Calculated properties

Within PBEsol, SnHfS4 (Pc) is found to have a volume of 19.8 A^3/atom.

Al2InSb3 (P3m1) (+1% [1-100] uniaxial strain) was studied in PBE (remark: without LO-TO splitting), where its maximum zone-center phonon frequency (no LO-TO splitting) equals 307 cm-1.

BaSi2 (P6/mmm) was studied in r2SCAN+D3(BJ) (remark: without LO-TO splitting), where its maximum zone-center phonon frequency (no LO-TO splitting) equals 433 cm-1. Measurements on BaSi2 (orthorhombic, Pnma) find a highest zone-centre phonon of 486 cm⁻¹ (film, Raman microscopy).

Within PBE, open-framework Si (Si24) (Cmcm) (-2.25% biaxial strain in the (001) plane) is found to have a lattice constant a of 3.771 Å, a lattice parameter b of 10.52 Å, a c-axis length of 12.93 Å, a mass density of 2.182 g cm⁻³, an average nearest-neighbour interatomic distance of 2.320 Å and a distance from silicon to the closest atom in its first coordination shell of 2.312 Å. In experiments on Si (Cmcm), a = 3.815, b = 10.684, c = 12.628 Å (single crystal, 100 K, single-crystal X-ray diffraction, on the paper's own axes). In experiments on unstrained Si (Si24, Cmcm), the density is 2.163 g/cm³.